TaTi3 in Fm-3m; r2SCAN meta-GGA; ΔE_f 0.09 eV per atom
FeMnNi2 in P4/mmm; DFT (PBE); ΔE_f -0.02 eV per atom
MoN2Ti in P-3m1; AM05 (remark: doubtful: it includes the strain energy of another functional's geometry); ΔE_f -1.30 eV per atom
Nb2CN in Imm2; DFT (PBEsol); ΔE_f -0.97 eV per atom
AlCu in P4/mmm; DFT (PBEsol); ΔE_f -0.16 eV per atom [experiment: AlCu (C2/m): formation enthalpy -9.8 kcal/mol (298 K)]
MgO6Sn5 in Pmm2; r2SCAN meta-GGA (remark: doubtful: it includes the strain energy of another functional's geometry); ΔE_f -1.54 eV per atom
AgSiY in P-62m; DFT (PBE) (remark: doubtful: it includes the strain energy of another functional's geometry); ΔE_f -0.62 eV per atom
ordered CdSe0.5Te0.5 in P3m1; DFT-LDA; ΔE_f -0.38 eV per atom
BrCl2In4N3 in Cm; MACE-MPA-0 (machine-learned potential) (remark: doubtful: it relaxed to a cell whose proportions differ from the given one's by over 8%); ΔE_f -0.17 eV per atom
ZrTi2N3 in Immm; DFT-LDA (remark: doubtful: it includes the strain energy of another functional's geometry); ΔE_f -2.35 eV per atom
ordered HfSi0.75Ge0.25O4 in P-43m; DFT (PBEsol) (remark: doubtful: it includes the strain energy of another functional's geometry); ΔE_f -2.86 eV per atom
CTi2Zr in P63/mmc; PW91 (remark: doubtful: it includes the strain energy of another functional's geometry); ΔE_f -0.51 eV per atom
ordered AlP0.2As0.6Sb0.2 in Imm2; DFT (PBE); ΔE_f -0.42 eV per atom
Bi2GeTe4 in R3m, 2D form, 1 layer; DFT-LDA; ΔE_f -0.12 eV per atom
ordered ScTa0.5Nb0.5O4 in P1; SevenNet-l3i5 (machine-learned potential); ΔE_f -3.06 eV per atom
Cd2SeTe2Zn in P3m1; AM05 (remark: doubtful: it includes the strain energy of another functional's geometry); ΔE_f -0.44 eV per atom
ordered Sc0.4In0.2Al0.4N in R3m; DFT-LDA; ΔE_f -1.53 eV per atom
KVSe2 in C2/c; DFT (PBE) (remark: doubtful: it includes the strain energy of another functional's geometry); ΔE_f -0.91 eV per atom
lanthanum zirconate in Fd-3m; DFT (PBE) (remark: doubtful: it includes the strain energy of another functional's geometry); ΔE_f -3.48 eV per atom [experiment: formation enthalpy -4102 kJ/mol, or -3.865 eV/atom (powder, 298 K, high-temperature oxide melt drop solution calorimetry)]
Co2MoSi2V in Pmn21; PET-OMat-S (machine-learned potential); ΔE_f -0.55 eV per atom
B6AlInP4As4 in P1; DFT (PBE) (remark: doubtful: it includes the strain energy of another functional's geometry); ΔE_f 0.00 eV per atom
ordered Sr3Si0.5Ge0.5O in Imm2; PBEsol+D3(BJ); ΔE_f -1.69 eV per atom
BiSbN2F2 in C2/c, sheet, 1 layer; PBE+D3(BJ); ΔE_f -0.64 eV per atom
GeN4Si2 in Pm; DFT (PBE); ΔE_f -0.68 eV per atom
Ir2NiSi6 in Immm; MACE-MPA-0 (machine-learned potential); ΔE_f -0.47 eV per atom
Tl2Ga2Se2TeS in Fmm2; DFT (PBEsol); ΔE_f -0.48 eV per atom
ordered Mg0.5Zn0.5Al2O4 in F-43m; DFT (PBE); ΔE_f -2.81 eV per atom
SiC in P-6m2, sheet, 1 layer; rev-vdW-DF2; ΔE_f 0.36 eV per atom
ordered InSe0.5S0.5 in Cm; MACE-MPA-0 (machine-learned potential) (remark: doubtful: it includes the strain energy of another functional's geometry); ΔE_f -0.51 eV per atom
CaC2-II in C2/c; DFT-LDA (remark: doubtful: it includes the strain energy of another functional's geometry); ΔE_f 0.16 eV per atom [experiment: CaC2 (C11, I4/mmm): formation enthalpy -59.8 kJ/mol, or -0.207 eV/atom (298 K)]
ordered In0.125Ga0.5Al0.375As in Pm; r2SCAN+D3(BJ) (remark: doubtful: it includes the strain energy of another functional's geometry); ΔE_f -0.48 eV per atom
ordered In0.25Ga0.5Al0.25Sb0.25As0.75 in Cm; PET-OMAD-S (machine-learned potential); ΔE_f -0.25 eV per atom